First-principles data

crystal & symmetry & functional & volume [Å³/atom] & lab value \\
\hline
BiGaTeO₆ & No. 149 & r2SCAN & 12.8 & - \\
Cu₃WSe₄ & No. 215 & r2SCAN & 22.3 & - \\
Na₆CoS₄ & No. 186 & r2SCAN & 21.2 & volume 21.49 Å³/atom (diffraction) \\
BiPO4 & I41/amd & r2SCAN & 13.1 & BiPO4 (P21/m): volume 13.44 Å³/atom (diffraction) \\
Pd₂ZrGe & No. 63 & r2SCAN & 16.7 & - \\
ordered Rb₃AuBr₁.₅Cl₀.₅ & No. 12 & r²SCAN+rVV10 & 39.3 & - \\
K₂Li₂IrO₄ & No. 12 & r2SCAN & 12.0 & - \\
Sc₄Pd₂CuGa & No. 166 & r2SCAN & 17.9 & - \\
CaZn₃ & No. 63 & r2SCAN & 18.7 & - \\
ZrRuAl₂ & No. 123 & r2SCAN & 16.2 & - \\
Ca2Cu(PO4)2 & P-1 & r2SCAN & 13.0 & - \\
Zr₂MnAu & No. 123 & r2SCAN & 19.4 & - \\
Y₂Pt₉Ge & No. 123 & r2SCAN & 16.5 & - \\
C₁₅H₁₅BrN₄ & No. 11 & r²SCAN+rVV10 & 9.8 & - \\
MnPt2Cu & P4/mmm & r2SCAN & 14.1 & - \\
Y₅NiRh₄ & No. 123 & r2SCAN & 19.8 & - \\
Cu2HfTe2Se & C2/m & r2SCAN & 23.3 & - \\
C11H8Br3HgN3O & C2/m & r²SCAN+rVV10 & 13.1 & - \\
europium(II) thiocyanate & No. 15 & r2SCAN & 18.4 & volume 18.84 Å³/atom (diffraction) \\
YZr2F11 & Ibam & r2SCAN & 14.5 & - \\
Mg₂Rh₅SnB₂ & No. 127 & r2SCAN & 13.4 & - \\
Ti10CrSb5 & I422 & r2SCAN & 18.2 & - \\
AuCu3-type TmPt₃ & - & r2SCAN & 16.7 & volume 16.48 Å³/atom (diffraction) \\
Tl₂Mn₂SnS₆ & No. 12 & r2SCAN & 23.4 & - \\
Ba₃Pd₂Cu & No. 62 & r2SCAN & 31.4 & - \\
Rb₃ThF₇ & No. 8 & r2SCAN & 22.0 & - \\
Na₃Sr₃BiSb₂ & No. 189 & r²SCAN+rVV10 & 31.9 & - \\
Mg₄Ni₅Sb₄ & No. 160 & r2SCAN & 17.1 & - \\
bartelkeite (PbFeGe₃O₇(OH)₂·H₂O) & - & r²SCAN+U & 10.6 & - \\
SrPt₅Ge₃ & No. 63 & r2SCAN & 18.5 & - \\
NbPtCu & P-6m2 & r2SCAN & 14.8 & - \\
LaNi₂GeP & No. 129 & r2SCAN & 16.0 & - \\